First-principles data

cubic UCo$_{4}$Ga (F$\bar{4}$3m) by MGGAC -> calculated band gap 0.00 eV
Lu3NbO7 (Pnma), on the lattice of La3NbO7 by HSE06 -> calculated band gap 4.43 eV [lab value: unstrained Lu3NbO7 (alloy, Fm-3m): band gap = 3.8 eV (absorption edge in optical transmission)]
TiSHI (R3m) by DSH -> calculated band gap 1.68 eV
hexagonal RbKNaAs (P6$_{3}$mc) by HSE06 -> calculated band gap 0.66 eV
hexagonal Sc$_{3}$Sb$_{2}$Te (P6$_{3}$/mmc) by PBEsol -> calculated band gap 0.00 eV
C10H9NO2 (P21), at 1 GPa by HISS -> calculated band gap 4.15 eV
KMgIrCl6 (P312), on the lattice of RbMgIrCl6 by DD-r2SCANH -> calculated band gap 5.69 eV
tetragonal La$_{2}$Sb (I4/mmm), biaxially strained by +3.6% in the (001) plane by SCAN -> calculated band gap 0.00 eV [lab value: unstrained La2Sb (I4/mmm): band gap = 0 eV (a metal, no gap)]
monoclinic In$_{3}$NAsSb (Cm), Cm ordering, 56% unlike pairs by HSE06 -> calculated band gap 0.00 eV
trigonal Al$_{3}$PAs$_{2}$ (P$\bar{3}$m1) by vdW-DF -> calculated band gap 0.00 eV
tetragonal CrFe$_{2}$Ru (I$\bar{4}$m2) by r2SCAN (remark: doubtful) -> calculated band gap 0.00 eV
trigonal Pb$_{2}$As$_{2}$S$_{3}$Po$_{2}$ (P$\bar{3}$m1) by N12-SX -> calculated band gap 0.48 eV
CO$_{2}$-I, uniaxial strain ε = -1.5% along [110] by rev-vdW-DF2 -> calculated band gap 6.61 eV
antifluorite Mg$_{2}$Ge by LDA+SOC (remark: doubtful: the gap is so narrow that the bands may be crossed or inverted) -> calculated band gap 0.05 eV [lab value: band gap = 0.74 eV (extrapolated to 0 K)]
tetragonal YPt$_{2}$B$_{2}$C (I4/mmm), uniaxial ε_[001] = +2%, ε$_{⊥}$ = 0 by mBEEF -> calculated band gap 0.00 eV [lab value: unstrained YPt2B2C (LuNi2B2C type, I4/mmm): band gap = 0 eV (a metal, no gap)]
akimotoite (MgSiO$_{3}$), biaxially strained by +3% in the (11$\bar{2}$0) plane by HSE06 -> calculated band gap 7.53 eV [lab value: unstrained MgSiO3 (enstatite, Pbca): band gap = 8.8 eV (300 K, normal-incidence specular reflectance)]
orthorhombic P (Cmme) by HSE06+D3(BJ) -> calculated band gap 0.00 eV [lab value: P (bulk phosphorene (black phosphorus)): band gap = 0.3 eV (298 K, bulk)]
cubic Sr$_{2}$CoVO$_{6}$ (Fm$\bar{3}$m) by HSE06 -> calculated band gap 2.63 eV
Ga2AlAs3 (I-4m2), +2.4% biaxial strain in the (001) plane by HSE06@PBE -> calculated band gap 1.23 eV
tetragonal Ba$_{2}$Ni$_{4}$Sn$_{3}$Bi (P$\bar{4}$m2) by HISS -> calculated band gap 0.00 eV
orthorhombic PdCuAuIn (Pmmm) by vdW-DF-C09 -> calculated band gap 0.00 eV
trigonal Pu$_{2}$O$_{2}$Te (P$\bar{3}$m1) by HSE12s (remark: doubtful) -> calculated band gap 0.00 eV [lab value: Pu2O2Te (I4/mmm): band gap = 0.65 eV (resistivity against temperature)]
orthorhombic Ir$_{5}$Zn$_{3}$ (Cmmm) by MS0 -> calculated band gap 0.00 eV
AuGeSb (F-43m), +3% uniaxial strain along [110] by r2SCAN -> calculated band gap 0.00 eV
trigonal LaLuO$_{3}$ (P3m1), uniaxial strain ε = -1.5% along [11$\bar{2}$0] by HSE06@PBE -> calculated band gap 5.92 eV [lab value: LaLuO3 (Pnma): optical gap = 5.6 eV (at an unstated temperature, on a single crystal)]
rhombohedral Sc$_{4}$PtNi$_{2}$Al (R$\bar{3}$m), -1.5% biaxial (0001) strain at constant perpendicular cell length by r2SCAN -> calculated band gap 0.00 eV
trigonal MgHg$_{5}$S$_{2}$Te$_{4}$ (P3m1), biaxially strained by +1.2% in the (0001) plane by PBEsol+D3 -> calculated band gap 0.00 eV
orthorhombic Mn$_{3}$Ir$_{4}$Ga (Pmmm), biaxially strained by -2.4% in the (001) plane by PBEsol+DMFT -> calculated band gap 0.00 eV
monoclinic Sn$_{3}$Cd$_{3}$S$_{2}$Te$_{4}$ (Pm), fixed Sn$_{3}$Ge$_{3}$S$_{2}$Te$_{4}$ cell by r2SCAN -> calculated band gap 0.00 eV
orthorhombic Au$_{2}$GaPb$_{2}$ (Cmc2$_{1}$), uniaxial ε_[100] = -2.25%, ε$_{⊥}$ = 0 by HSE06 -> calculated band gap 0.00 eV
rhombohedral NbReS$_{4}$ (R3m) by v2-sregTM -> calculated band gap 0.00 eV [lab value: NbReS4 (alloy, P-6m2): optical gap = 1.03 eV (1 layer, FTIR absorption onset)]
tetragonal PbWO$_{4}$ by HSE06 -> calculated band gap 4.52 eV [lab value: band gap = 4.7 eV (thermoluminescence and photocurrent)]